{"compound": "YAuOSe", "space_group": "#67", "method": "r²SCAN", "direction-averaged hole mass mh (harmonic mean) [mₑ]": 0.319}
{"compound": "Ag2In2TeSe3", "space_group": "C2", "method": "rSCAN", "direction-averaged hole mass mh (harmonic mean) [mₑ]": 0.154}
{"compound": "LaLuCu2O2Te2", "space_group": "#99", "method": "r²SCAN", "direction-averaged hole mass mh (harmonic mean) [mₑ]": 0.425, "polycrystalline shear modulus in the Voigt-Reuss-Hill approximation [GPa]": 13.53, "Young's modulus (Voigt–Reuss–Hill average) [GPa]": 38.40, "elastic tensor component C11 [GPa]": 159.9, "elastic tensor component C12 [GPa]": 43.73}
{"compound": "Tl3In2Cl2Br3", "space_group": "Cm", "method": "r2SCAN+rVV10", "remark": "doubtful", "direction-averaged hole mass mh (harmonic mean) [mₑ]": 0.392}
{"compound": "AuCuAl2O4", "space_group": "P-6m2", "method": "TASK", "direction-averaged hole mass mh (harmonic mean) [mₑ]": 0.480}
{"compound": "Ba2PdH4", "space_group": "#139", "method": "TASK", "direction-averaged hole mass mh (harmonic mean) [mₑ]": 1.489}
{"compound": "ZrSnPtS6", "space_group": "#156", "method": "r2SCAN+D3(BJ)", "direction-averaged hole mass mh (harmonic mean) [mₑ]": 1.395}
{"compound": "Li3Zr3PdPt2Ga3", "space_group": "#44", "method": "GGA-PBEsol", "remark": "doubtful", "direction-averaged hole mass mh (harmonic mean) [mₑ]": 0.794}
{"compound": "HgZn4STe4", "space_group": "R3m", "method": "r2SCAN+D3(BJ)", "remark": "doubtful: the gap is so narrow that the bands may be inverted", "direction-averaged hole mass mh (harmonic mean) [mₑ]": 0.176}
{"compound": "ordered SrSe2.5S0.5", "space_group": "#1", "method": "r²SCAN", "direction-averaged hole mass mh (harmonic mean) [mₑ]": 0.602, "maximum phonon frequency at Γ (simulation cell) [cm^-1]": 367.7, "E_mix (ref. SrSe3 and SrS3, both Pc) [meV/atom]": 20.09}
{"compound": "CdMgZn3S2Te3", "space_group": "#8", "method": "r2SCAN+rVV10", "remark": "doubtful", "direction-averaged hole mass mh (harmonic mean) [mₑ]": 0.299}
{"compound": "Sr3NF3", "space_group": "#221", "method": "LDA", "direction-averaged hole mass mh (harmonic mean) [mₑ]": 0.494, "polycrystalline shear modulus in the Voigt-Reuss-Hill approximation [GPa]": 45.12, "Young's modulus (Voigt–Reuss–Hill average) [GPa]": 112.3, "elastic tensor component C11 [GPa]": 164.0, "elastic tensor component C12 [GPa]": 27.79}
{"compound": "MgGeZn2SO3", "space_group": "#25", "method": "TASK", "remark": "doubtful", "direction-averaged hole mass mh (harmonic mean) [mₑ]": 3.520}
{"compound": "LaAlTa2O8", "space_group": "#44", "method": "r²SCAN", "direction-averaged hole mass mh (harmonic mean) [mₑ]": 1.277}
{"compound": "SrCaSc2N2O2", "space_group": "Pm", "method": "r²SCAN", "remark": "doubtful", "direction-averaged hole mass mh (harmonic mean) [mₑ]": 1.419}
{"compound": "MgZn3STeSe2", "space_group": "#25", "method": "GLLB-SC", "remark": "doubtful", "direction-averaged hole mass mh (harmonic mean) [mₑ]": 0.601}
{"compound": "2H-CuAlO2", "space_group": "P63/mmc", "method": "GGA-PBEsol", "remark": "doubtful", "direction-averaged hole mass mh (harmonic mean) [mₑ]": 4.765, "lab value": "CuAlO2 (delafossite 3R, R-3m): hole mass 0.9 m_e (single crystal, in the basal plane, 300 K, ARPES)"}
{"compound": "ordered Mg0.8Cd0.2S", "space_group": "#160", "method": "r²SCAN", "direction-averaged hole mass mh (harmonic mean) [mₑ]": 0.664}
{"compound": "MgPb2SnTe4", "space_group": "#12", "method": "r²SCAN", "direction-averaged hole mass mh (harmonic mean) [mₑ]": 0.150}
{"compound": "Ba2AlTaO6", "space_group": "Fm-3m", "method": "TASK", "remark": "doubtful", "direction-averaged hole mass mh (harmonic mean) [mₑ]": 1.243}
{"compound": "InGaAlAs3", "space_group": "Cm", "method": "LDA", "direction-averaged hole mass mh (harmonic mean) [mₑ]": 0.097}
{"compound": "Al2B4As3PSb2", "space_group": "#8", "method": "MVS", "direction-averaged hole mass mh (harmonic mean) [mₑ]": 0.271}
{"compound": "ordered Cd0.75Zn0.25Se", "space_group": "#115", "method": "r²SCAN", "direction-averaged hole mass mh (harmonic mean) [mₑ]": 0.247}
{"compound": "Sc2PbSnO6", "space_group": "#146", "method": "optB88-vdW", "direction-averaged hole mass mh (harmonic mean) [mₑ]": 3.055}
{"compound": "InAlGaP2Sb", "space_group": "#8", "method": "HSE06", "remark": "doubtful: the gap is so narrow that the bands may be inverted", "direction-averaged hole mass mh (harmonic mean) [mₑ]": 0.180}
{"compound": "GaAl2P2Sb", "space_group": "#119", "method": "rSCAN", "remark": "doubtful", "direction-averaged hole mass mh (harmonic mean) [mₑ]": 0.249}
{"compound": "CaNbOsGa", "space_group": "#216", "method": "LAK", "direction-averaged hole mass mh (harmonic mean) [mₑ]": 0.898}
{"compound": "CdHfN2", "space_group": "#122", "method": "LAK", "remark": "doubtful", "direction-averaged hole mass mh (harmonic mean) [mₑ]": 1.072}
{"compound": "ZnInAlSe3Te", "space_group": "#1", "method": "r²SCAN", "direction-averaged hole mass mh (harmonic mean) [mₑ]": 0.333}
{"compound": "Be2ZnCdS4", "space_group": "#6", "method": "optPBE-vdW", "remark": "doubtful", "direction-averaged hole mass mh (harmonic mean) [mₑ]": 0.905}
{"compound": "HgBe3STe3", "space_group": "#38", "method": "r2SCAN+rVV10", "direction-averaged hole mass mh (harmonic mean) [mₑ]": 0.266}
{"compound": "ZnSbO2I", "space_group": "#11", "method": "GGA-PBEsol", "remark": "doubtful", "direction-averaged hole mass mh (harmonic mean) [mₑ]": 0.891}